formula  symmetry  system  functional  computed E_gap [eV]  experiment
MgBe3NOF9  P3c1  -  r2SCAN+rVV10  3.21  -
LaAlTeO6  P312  -  r2SCAN meta-GGA  4.31  -
Rb2ZnAlAs2Br  P3m1  -  HSE06 hybrid DFT  0.97  -
Zn2Ge5N8  Pmn21  -  HSE06 hybrid DFT  2.95  -
ordered Hf0.5Zr0.5O2  Cmmm  -  HSE06 hybrid DFT  5.30  -
CuAsTeSe  Pnma  -  HSEsol  0.86  -
LiVS2  P63/mmc  -  HSE06 hybrid DFT  1.64  -
ordered In0.8Ga0.2N  Cmc21  -  r2SCAN+rVV10  0.38  In0.8Ga0.2N (alloy, P63mc): band gap 0.98 eV (film, 10 K, photoluminescence)
BeP2  Pna21  -  HSE06 hybrid DFT  2.04  -
C2H4B7N7  Pm  -  DD-RSH-CAM  7.03  -
Ca3Zr4TaN8  R-3m  -  r2SCAN meta-GGA  0.00  -
NH4AlGeO4  Pna21  -  HSE06 hybrid DFT  5.86  -
YAgP2S6  P-31c  -  HSE06+D3  3.13  -
Bi2Se2S  R-3m  -  HSE06+D3  0.55  -
Li6Zn2Ta5Sb5O30  P1  -  G0W0 with spin-orbit coupling  5.38  -
Na5Ge2Se5  P-1  -  HSE06 hybrid DFT  2.14  -
Pt2ThSe2S2  C2/c  -  r2SCAN+rVV10  0.53  -
NaBaTiNbO6  R3m  -  DD-r2SCANH with spin-orbit coupling  4.09  -
GaGeSe  P-3m1  -  HSE06 hybrid DFT  1.08  -
HP3-SiS2  -  -  HSE06 hybrid DFT  4.28  -
AcAlN2  P21/c  -  HSE06 hybrid DFT  3.58  -
GeSbS  Pnna  -  HSE06+D3  2.19  -
LiMgZnNb4N7  R3m  -  r2SCAN meta-GGA  0.00  -
(SF3)(BF4)  P213  spin-unpolarized  r2SCAN+rVV10  6.28  -